orthorhombic In3As2Sb in Immm by DFT-PBEsol => E_f 0.0 eV atom⁻¹
CaRu4Sb12 in Im-3 by DFT-PBEsol => E_f -0.3 eV atom⁻¹
YAu2Sn in Fm-3m by DFT-PBEsol => E_f -0.7 eV atom⁻¹
Li2CaAg2Bi2 in R-3m by DFT-r2SCAN => E_f -0.5 eV atom⁻¹
Zr3TiPd12 in P-3m1 by r2SCAN+D3(BJ)-ATM => E_f -0.8 eV atom⁻¹
tetragonal GeSi4C4Sn in I-4 by DFT-r2SCAN => E_f 0.1 eV atom⁻¹
MoMnIr2 in P4/mmm by RPA@PBEsol (remark: doubtful: it includes the strain energy of another functional's geometry) => E_f -0.3 eV atom⁻¹
triclinic Li2ZnSiTe4 in P1 by DFT-PBEsol => E_f -0.4 eV atom⁻¹
cubic Cd4Te3S in Pm-3m by optB88-vdW => E_f -0.4 eV atom⁻¹
monoclinic Co5Pt2 in C2/m by DFT-PBEsol => E_f 0.0 eV atom⁻¹
rhombohedral Sc4AuCu2Zn in R-3m by DFT-HSE06 => E_f -0.5 eV atom⁻¹
xenotime-type LuPO4 by DFT-HSE06 => E_f -3.2 eV atom⁻¹; vs measured: formation enthalpy -1956 kJ/mol (powder, 298.15 K, oxide-melt solution calorimetry)
orthorhombic Nb3B4 in Immm by optB86b-vdW => E_f -0.8 eV atom⁻¹
YB12 in Fm-3m by DFT-r2SCAN => E_f -0.3 eV atom⁻¹
tetragonal Mg2CuAlTe4 in I-42m by DFT-r2SCAN => E_f -0.7 eV atom⁻¹
rhombohedral MgSc2HfO6 in R-3 by RPA@r2SCAN => E_f -3.6 eV atom⁻¹
Co2Au5Si in Pbam by DFT-HSE06 (remark: doubtful: it includes the strain energy of another functional's geometry) => E_f 0.1 eV atom⁻¹
Ba4Sn2SO7 in C2/m by DFT-r2SCAN => E_f -2.4 eV atom⁻¹
NiAgCuAl5 in P3m1 by DFT-r2SCAN => E_f -0.2 eV atom⁻¹
rhombohedral RhCo3Ag in R3m by MACE-MPA-0 (machine-learned potential) => E_f 0.2 eV atom⁻¹
rhombohedral SrLi6F8 in R-3 by LAK (remark: doubtful: it includes the strain energy of another functional's geometry) => E_f -3.4 eV atom⁻¹
trigonal CoNi3Cu2 in P3m1 by N12 (remark: doubtful: it includes the strain energy of another functional's geometry) => E_f 0.0 eV atom⁻¹
monoclinic In2NbBr6 in C2/m by MACE-MPA-0 (machine-learned potential) => E_f -1.0 eV atom⁻¹
orthorhombic Ba2Ca2ZnCu in Amm2 by r2SCAN-L (remark: doubtful: it includes the strain energy of another functional's geometry) => E_f -0.1 eV atom⁻¹